DFT results

Ag$_{4}$In$_{3}$ (No. 139) by PBEsol -> volume 19.4 Å³ per atom
MnFe$_{3}$Ga$_{4}$ (No. 123) by PBEsol -> volume 11.9 Å³ per atom
ZrTaNb (No. 156), biaxially strained by -2.4% in the (0001) plane by SevenNet-0 (machine-learned potential) -> volume 19.3 Å³ per atom
Ba5Ga5Sn (P-6m2) by HSE06 -> volume 31.3 Å³ per atom
OsGe (No. 198) by r²SCAN -> volume 14.8 Å³ per atom
C$_{38}$H$_{22}$ (No. 14), at a pressure of 2 GPa by HSE06+D3(BJ) (remark: doubtful: the cell isn't fully relaxed) -> volume 9.1 Å³ per atom [lab value: C38H22 (P21/c) at ambient pressure: volume 10.64 Å³/atom (173 K, diffraction)]
Ti2N2S (P-3m1) by MACE-MPA-0 (machine-learned potential) -> volume 12.2 Å³ per atom
IrCo$_{2}$Ni$_{8}$ (No. 12) by PBEsol -> volume 10.8 Å³ per atom
Ru$_{2}$BiO$_{6}$ (No. 162), biaxially strained by +2% in the (0001) plane by SevenNet-0 (machine-learned potential) -> volume 12.9 Å³ per atom
Al$_{4}$BP$_{5}$ (No. 119) by PET-OMAD-S (machine-learned potential) -> volume 18.5 Å³ per atom
V$_{7}$Cu (No. 139) by PBEsol -> volume 12.8 Å³ per atom
Ni$_{5}$B$_{2}$ (No. 65) by SevenNet-0 (machine-learned potential) -> volume 9.3 Å³ per atom